Computed values

Mg2Zr5O12 (space group P-1)
functional: r2SCAN meta-GGA
ΔE$_f$: -3.54 eV/atom

ZrWO$_4$ (zirconium tungsten oxide) (space group I4$_1$/amd)
functional: r²SCAN+U, with HSE06's ε∞
maximum phonon frequency ω$_{max}$ at Γ (with NAC): 688 cm^-1
highest principal index of refraction: 2.34

rock-salt PbTe
functional: r2SCAN meta-GGA
EPC constant λ at a p-type doping level of 0.1 holes/atom (r2SCAN): 0.65
Allen–Dynes log-average phonon frequency (0.1 holes/atom, r2SCAN): 6.6 meV
anisotropic T$_c$ at a doping of 0.1 holes per atom (r2SCAN): 2.4 K
r2SCAN superconducting transition temperature at a doping of 0.1 holes per atom: 2.1 K
measured: PbTe (Fm-3m): superconducting temperature 1.4 K (Tl-doped, maximum, p-type)

Ag$_2$Ta$_4$O$_{11}$ (silver tantalum oxide) (space group R$\bar{3}$c)
functional: r2SCAN meta-GGA
volumetric mass density: 9.00 g/cc
E$_{hull}$ (compound itself excluded from the hull): -13 meV per atom
cohesive energy E$_c$: 6.65 eV/atom

YIn$_3$S$_6$ (yttrium indium sulfide) (space group P2$_1$/m)
functional: HSE06 with spin-orbit coupling where it matters, averaged at 300 K, over all directions
average effective mass of holes with the HSE06 hybrid functional: 1.39 mₑ

Mg$_4$Te$_3$Se (space group P$\bar{4}$3m), temperature: 300, bands: hse06, carriers: electrons, doping: 19
functional: AMSET without the carriers' screening of phonons (r²SCAN's bands fitted to HSE06's, with spin-orbit coupling)
electron mobility at 300 K (AMSET): 194 cm² V⁻¹ s⁻¹
AMSET electron mobility along the second-best axis at 300 K: 194 cm² V⁻¹ s⁻¹
Fröhlich scattering fraction for electrons in the impurity-free crystal at 300 K: 94 %
intrinsic electron–polar-phonon scattering rate at 300 K: 37.4 per ps
electron mobility at n = 10¹⁹ cm⁻³ and 300 K (AMSET): 89 cm² V⁻¹ s⁻¹
n-type electrical conductivity from AMSET at a carrier density of 10¹⁹ cm⁻³ and T = 300 K: 143 S/cm

ZnIn2SeS3 (space group P2/m)
functional: HSE06 hybrid DFT
calculated E$_g$ (direct): 2.18 eV

Mg-Cd compound Mg$_5$Cd$_6$ (space group Cmmm)
functional: r2SCAN meta-GGA
K$_0$: 50 GPa

wurtz-stannite Cu$_2$HgSiS$_4$
functional: HSE06 hybrid DFT
calculated band gap: 1.69 eV

Mn-Fe-Ga compound MnFe$_2$Ga$_3$ (space group Cmmm)
functional: r2SCAN meta-GGA
K$_0$: 127 GPa

Cs3Nd(PO4)2 (space group P21/m)
functional: r2SCAN meta-GGA
ΔE$_f$: -2.76 eV/atom

Y$_2$ZrO$_5$ (yttrium zirconium oxide) (space group P2$_1$/c)
functional: r²SCAN, from the elastic constants
compressional wave speed in the polycrystal: 7.01 km/s
polycrystalline transverse sound velocity: 3.79 km/s
Debye characteristic temperature from elastic data: 529 K

LaRhSe$_3$ (lanthanum rhodium selenide) (space group Pnma)
functional: r2SCAN meta-GGA
shear elastic modulus: 40 GPa
tensile modulus: 103 GPa

ZnSnAsP(101) surface (space group I2$_1$2$_1$2$_1$)
functional: r2SCAN meta-GGA
surface energy σ: 0.71 J/m2

LiNbO$_2$ (lithium niobium oxide) (space group P6$_3$/mmc), gap: own, wavelength: 589, thickness: 500
functional: r²SCAN with independent particles and r²SCANh's gap, at long wavelengths
long-wavelength refractive index (IPA): 2.786
Δn(ω→0) in the IPA: 0.955

BaAl(BO$_3$)F$_2$ (space group P$\bar{6}$2c)
functional: HSE06 hybrid DFT
calculated E$_g$ (direct): 8.40 eV
measured: optical gap 7.52 eV (UV absorption edge)

LiNiAsO$_4$ (space group Imma)
functional: r²SCAN+U
calculated band gap: 3.44 eV

DyNiBi (space group F-43m)
functional: Boltzmann equation in r²SCAN
wave-like tunneling fraction of the lattice thermal conductivity at 300 K from the Boltzmann transport equation with r2SCAN: 0.69 %
anisotropy factor κ$_{lat}$(max)/κ$_{lat}$(min) at T = 300 K from the BTE with the r2SCAN meta-GGA: 1.00
κ$_{lat}$ along the lowest-conductivity axis (T = 300 K, BTE, r²SCAN): 10.48 W/(m K)
average phonon linewidth-to-frequency ratio at 300 K from the Boltzmann transport equation with r2SCAN: 0.75 %
r²SCAN-calculated mean κ$_{ph}$ at 300 K: 10.5 W/(m K)

Ti$_4$CO$_5$ (space group C2/m)
functional: DFT (PBEsol)
volumetric mass density: 4.41 g/cc
E$_{hull}$ (compound itself excluded from the hull): 45 meV per atom
density of states at the Fermi energy: 0.41 per eV per atom

Ba$_3$Ga$_2$Ge$_2$ (barium gallium germanide) (space group Immm)
functional: isotropic Eliashberg theory in r²SCAN
r2SCAN-based isotropic Migdal–Eliashberg critical temperature corrected for spin-orbit interaction where applicable: 0.1 K

Ta2Co6B (space group Fm-3m)
functional: r²SCAN, with independent particles
film extinction coefficient at 193 nm: 2.44
real part of the film's complex refractive index at 193 nm: 1.50

Ni-In-Sn compound Ni$_3$InSn$_2$ (space group P6/mmm), (20$\bar{2}$1) face, no spin
functional: r2SCAN meta-GGA
surface energy σ: 1.23 J/m2

CsPN$_2$ (space group Cmce), temperature: 600, bands: hse06, carriers: holes, doping: 19
functional: AMSET without the carriers' screening of phonons (r²SCAN's bands fitted to HSE06's, with spin-orbit coupling)
p-type carrier mobility at 600 K computed with AMSET: 2 cm² V⁻¹ s⁻¹
second-best-axis μ$_p$ at 600 K computed with AMSET: 1 cm² V⁻¹ s⁻¹
relative contribution of polar optical phonons to hole scattering in the pure crystal at 600 K: 95 %
polar optical phonon scattering rate of holes in the pure crystal at 600 K: 597.5 per ps
μ$_p$ from AMSET at 600 K and 10¹⁹ holes/cm³: 2 cm² V⁻¹ s⁻¹
AMSET-predicted p-type electrical conductivity at a carrier density of 10¹⁹ cm⁻³ and T = 600 K: 3 S/cm

SrNb2Sb2O9 (space group I4/mmm)
functional: G0W0@r²SCAN (with r²SCAN's spin-orbit coupling added)
smallest direct bandgap in single-shot GW (G₀W₀) with spin–orbit effects: 3.26 eV
calculated difference between the direct and fundamental band gaps (G0W0+SOC): 0.44 eV

MgCdSe$_2$ (magnesium cadmium selenide) (space group Pna2$_1$), temperature: 900, bands: hse06, carriers: electrons, doping: 19
functional: r²SCAN's bands fitted to HSE06's (with spin-orbit coupling)
E$_g$ of the adopted band structure in HSE06 with spin-orbit interaction: 2.46 eV

Bi$_3$InTe$_6$ (bismuth indium telluride) (space group Cm)
functional: r²SCAN+rVV10
shear elastic modulus: 15 GPa
tensile modulus: 39 GPa

Mo$_2$Si (molybdenum silicide) (space group Fddd)
functional: r2SCAN meta-GGA
K$_0$: 261 GPa

As$_4$Te$_3$Se$_3$ (space group R3m)
functional: r²SCAN+D4
K$_0$: 34 GPa

In$_2$O$_3$ (indium oxide) (space group Pbcn)
functional: HSE06 hybrid DFT
calculated band gap: 2.48 eV
measured: In2O3 (bixbyite): band gap 2.9 eV (direct, dipole-forbidden)

Ge$_4$SeS$_3$(001) surface (space group P$\bar{1}$)
functional: r²SCAN+rVV10
surface energy σ: 0.25 J/m2

LuRu2P2 (space group I4/mmm)
functional: r2SCAN meta-GGA
net magnetization: 0.00 μB/atom

Zr4CuAl (space group I422), (101) surface
functional: r2SCAN meta-GGA
surface energy σ: 1.82 J/m2